PbZn4S5 (space group I-4m2) was studied in DFT-PBEsol, where its mean electron effective mass equals 0.68 electron masses.
Measurements on Si3N4 (amorphous) find an electron mass of 0.5 m_e (film, approximate value). beta-Si3N4 (space group P63/m) (+0.75% biaxial strain in the (11-20) plane) was studied in PBE+D3(BJ), where its mean electron effective mass equals 0.50 electron masses.
ScIn₂GaO₆ (space group R3) (uniaxial strain ε = +2% along [11̄00]) was studied in DFT-PBEsol, where its mean electron effective mass equals 0.28 electron masses.
Within mBJ, PbSrTi₂O₆ (space group P4/mmm) (remark: doubtful) is found to have a mean electron effective mass of 0.83 electron masses.
Within PBE+D3(BJ), ordered WSe₁.₂₅Te₀.₇₅ (space group P3m1) (uniaxial strain ε = -0.5% along [11̄00]) (remark: doubtful) is found to have a mean electron effective mass of 0.45 electron masses.
rock-salt LiCl (space group Fm-3m) (-1% biaxial strain in the (001) plane) was studied in DFT (LDA), where its mean electron effective mass equals 0.47 electron masses.
KScHf₂O₆ (space group Amm2) was studied in DFT-PBE (remark: doubtful), where its mean electron effective mass equals 2.11 electron masses.
ZrSi₅N₈ (space group Pm) was studied in DFT (LDA) (remark: doubtful), where its mean electron effective mass equals 1.18 electron masses.
Within mBJ, In2Si2O7 (space group C2/m) is found to have a mean electron effective mass of 0.44 electron masses.
Within PW91, Y₂TaNbO₈ (space group C2) is found to have a mean electron effective mass of 2.96 electron masses.
Within rev-vdW-DF2, PbSnI6 (space group R3) is found to have a mean electron effective mass of 0.87 electron masses.
Within DFT-PBEsol, Pb₃SnTi₂O₉ (space group Pm) (remark: doubtful) is found to have a mean electron effective mass of 2.85 electron masses.
h-BN (space group P6₃/mmc) was studied in GFN1-xTB (tight binding), where its mean electron effective mass equals 0.71 electron masses.
half-Heusler HfNiSn (space group F4̄3m) was studied in DFT (LDA), where its mean electron effective mass equals 0.49 electron masses.
ordered Ge₀.₅Si₂.₅N₄ (space group Pm) (applied [010]–[001] shear of +2.25%) was studied in DFT (LDA), where its mean electron effective mass equals 0.51 electron masses.
As measured, TiO2 (anatase, I41/amd) has an electron mass of 1 m_e (approximate). TiO₂ (space group P6₂22) was studied in DFT-PBE, where its mean electron effective mass equals 1.19 electron masses.
Within DFT (LDA), SnZnO2 (space group P4mm) (at 4.5 GPa) is found to have a mean electron effective mass of 0.39 electron masses.
Within DFT-PBEsol, TiSn3S8 (space group R-3m) (on the lattice of ZrSn3S8) is found to have a mean electron effective mass of 0.60 electron masses.
Ge8SSe7 (space group Pm) was studied in rev-vdW-DF2, where its mean electron effective mass equals 0.24 electron masses.
LaCuOS (space group P4/nmm) was studied in DFT-PBEsol, where its mean electron effective mass equals 0.61 electron masses.
Sr₂TiSnO₆ (space group I4/m) was studied in WC, where its mean electron effective mass equals 0.63 electron masses.
Within rSCAN, rutile-type CaBr₂ (space group P4₂/mnm) (uniaxial strain ε = +2% along [110]) is found to have a mean electron effective mass of 0.71 electron masses.
Experiment gives Ga2O3 (alpha (corundum, rhombohedral), R-3c) an electron mass of 0.297 m_e (film, in the basal plane, infrared ellipsometry). alpha-Ga₂O₃ (uniaxial strain ε = +1% along [0001]) was studied in DFT-PBEsol, where its mean electron effective mass equals 0.22 electron masses.
Within rev-vdW-DF2, HgSWO₆ (space group P4̄2₁m) (remark: doubtful) is found to have a mean electron effective mass of 1.86 electron masses.